Calculated properties

[vdW-DF3-opt1] LaScS2 in R3m (remark: doubtful): mean Fermi velocity = 3.612 10⁵ m/s
[r2SCAN] MgLuNO in P4/mmm, (110) biaxial strain, ε = +1%: lattice constant a = 3.269 Å, lattice constant c = 4.509 Å, density = 7.900 g/cm³, mean distance to the nearest neighbour = 2.254 Å, shortest distance from Mg to its first shell of neighbours = 2.254 Å, longest distance from Mg to its first shell of neighbours = 2.329 Å
[HSE06] CdZn5MgS7 in Cm (remark: without LO-TO splitting): highest zone-center phonon = 375 cm-1
[HSE06] CuCrTa2 in Fm-3m: bulk modulus = 217 GPa
[HSE06] Ga4AlP2Sb3 in Cm: electron effective mass = 0.22 m_e
[WC] NbCaSbO6 in Cm (remark: doubtful): hole mass (harmonic mean over directions) = 2.402 m_e
[MACE-MPA-0 (machine-learned potential)] AuSnBi in F-43m: volume = 28.1 Å³/atom
[r2SCAN] LiLa5S8 in I-4: formation energy = -2.42 eV/atom
[rVV10+SOC] MgCdZn2O4 in Pmm2: calculated band gap = 0.62 eV
[HSE06] PbTlFCl2 in P2_1/m: calculated band gap = 4.09 eV
[r²SCAN+D3(BJ)] 1T-SnSe2 in P-3m1, +3% biaxial strain in the (0001) plane: lattice constant a = 3.941 Å, lattice constant c = 6.036 Å, density = 5.659 g/cm³, mean distance to the nearest neighbour = 2.745 Å, shortest distance from Se to its first shell of neighbours = 2.745 Å, longest distance from Se to its first shell of neighbours = 2.745 Å [measured: unstrained SnSe2 (hexagonal layered, P-3m1): a = 3.81, c = 6.133 Å (powder X-ray diffraction); unstrained SnSe2 (trigonal, P-3m1): density 6.01 g/cm³]
[HSE06] hexagonal BaBr2, ε_[1-100] = -3%, uniaxial: calculated band gap = 5.04 eV
[PBEsol] BiSbV2O8 in P2, (100) biaxial strain, ε = +3%: lowest optical phonon at the zone centre (negative if imaginary) = 18.39 cm⁻¹, mean electronic relative permittivity = 4.526, long-wavelength refractive index (mean over directions) = 2.127
[PBEsol] MgO, ε_[111] = +1.5%, uniaxial: energy relative to the unstrained cell = 2.140 meV/atom, uniaxial stress, positive in tension = 4.954 GPa
[HSE06] Ca2Zn in I4/mcm: calculated band gap = 0.00 eV
[ωB97X] InCd2NaSe2S2 in Fmm2: calculated band gap = 6.28 eV
[WC] AuCd5Pd2 in Cmmm: density of states within about 0.4 eV of the Fermi level = 0.336 states/eV per atom
[r2SCAN] Ti4CuGaN2 in P-6m2: formation energy = -1.17 eV/atom
[PET-MAD-S 1.6 (machine-learned potential)] SnPt4 in I4/m: volume = 16.2 Å³/atom
[TM] Al2SiTe in I-42d, +2.25% [001]/[100] shear strain: calculated smallest direct gap = 0.943 eV
[PBEsol] SmAs2O4Br in P4/mmm: lowest optical phonon at the zone centre (negative if imaginary) = -187.9 cm⁻¹
[r²SCAN+SOC] Ga4Zr3Hf in Cm: volume = 19.0 Å³/atom
[HSE06] Zn3MgSe2Te2 in Cm: calculated smallest direct gap = 1.869 eV
[PET-OMAD-S (machine-learned potential)] α-Ti in P63/mmc: volume = 16.7 Å³/atom [measured: volume 17.66 Å³/atom (diffraction)]